First-principles data

At the rev-vdW-DF2 level, ZnYGe (space group P6₃/mmc, no. 194) shows an atomic volume of 20.0 Å³/atom.
At the r2SCAN+rVV10 level, SnO2 (space group P-3m1) shows an atomic volume of 13.2 Å³/atom. As measured, SnO2 (P42/mnm) has a volume of 11.92 Å³/atom (diffraction).
At the rev-vdW-DF2 level, Cl (space group Cmce, no. 64) shows an atomic volume of 25.8 Å³/atom. When Cl (Cmce) is measured, the volume is 29.12 Å³/atom (160 K, diffraction).
At the r²SCAN level, layered perovskite RuSr₂O₄ (space group I4/mmm, no. 139) shows an atomic volume of 13.7 Å³/atom. Experiment gives RuSr2O4 (I4/mmm) a volume of 13.64 Å³/atom (diffraction).
According to HSE, Sc₂SiTe (space group R3̄m, no. 166) has an atomic volume of 23.0 Å³/atom.
According to r²SCAN, Nb3GaC (space group Cmcm) has an atomic volume of 14.9 Å³/atom.
At the r2SCAN+rVV10 level, InBiBa₂S₅ (space group Cmc2₁, no. 36) shows an atomic volume of 27.2 Å³/atom. In experiments on InBiBa2S5 (Cmc21), the volume is 27.36 Å³/atom (293 K, diffraction).
At the r²SCAN level, Ti₂N (space group Fd3̄m, no. 227) shows an atomic volume of 12.3 Å³/atom. In the lab, Ti2N (I41/amd) shows a volume of 12.58 Å³/atom (diffraction).